First-principles data

| compound | symmetry | method | remark | result | observed |
|---|---|---|---|---|---|
| lutetium oxysulfide | #164 | PBE+D3(BJ) | - | V/N 15.4 Å^3/atom | - |
| corundum-type manganese(III) oxide | - | PBEsol | not the ground state; doubtful | DOS within ~0.2 eV of E_F 0.598 states/eV per atom; maximum spin magnetic moment on a single atom 2.633 μ_B | Mn2O3 (Pbca): ordered moment = 3.3 μB (for Mn, 2 K, neutron powder diffraction) |